Computed values

| Formula | Space group | System | Functional | Result | expt. |
|---|---|---|---|---|---|
| monoclinic HfPtSe4 (hafnium platinum selenide) | P2/m | - | PBE+D3(BJ) | shortest distance from Pt to its first shell of neighbours 2.545 Å; longest distance from Pt to its first shell of neighbours 2.581 Å | - |
| orthorhombic Ba2ZrTiO6 (barium zirconium titanium oxide) | Pmm2 | -2.25% biaxial strain in the (001) plane | DFT (PBE) | longest distance from O to its first shell of neighbours 2.291 Å; strain normal to the (001) plane 2.780 % | - |
| tetragonal ordered Ge2.5Sn0.5N4 | I-4 | - | DFT (LDA) | volume 12 Å³ per atom | - |
| Ge6TeSe5 | Cm | +2.4% uniaxial strain along [001], other dimensions held | DFT (PBEsol) | energy relative to the unstrained cell 4.079 meV/atom; uniaxial stress, positive in tension 2.524 GPa | - |
| TiN (titanium nitride) | - | - | rev-vdW-DF2 | volume 9 Å³ per atom | volume = 9.51 Å³/atom (diffraction) |
| trigonal Mg2Zn2S3Se | P3m1 | - | DFT (PBEsol) | mean electron mass 0.19 electron masses | - |
| tetragonal Ga2NP | P-4m2 | - | DFT (PBEsol) | shear modulus (Hill average) 66.68 GPa; Young's modulus (Hill average) 168.4 GPa; elastic constant C11 220.8 GPa; elastic constant C12 48.90 GPa; elastic constant C13 87.72 GPa; elastic constant C33 174.1 GPa | - |
| ScInSi2O7 | C2 | +1% biaxial strain in the (001) plane | SevenNet-l3i5 (machine-learned potential) | volume 12 Å³ per atom | - |
| cubic ordered Ga0.75Al0.25N | P-43m | +3% biaxial strain in the (110) plane, other dimensions held | DFT (LDA) | energy relative to the unstrained cell 28.42 meV/atom; mean in-plane stress, positive in tension 13.29 GPa | - |
| tetragonal BaSrHf2O6 (barium strontium hafnium oxide) | P4/mmm | -2.4% uniaxial strain along [001] | rev-vdW-DF2 | mean electron mass 0.45 electron masses | - |
| monoclinic Cs-K-Ag-Bi compound Cs3KAg2Bi2 | Pm | - | mBJ | theoretical band gap 1.4 eV | - |
| TiS2 | - | sheet, on the lattice of TiSe2 | hybrid DFT (HSE06) | theoretical band gap 1.2 eV | - |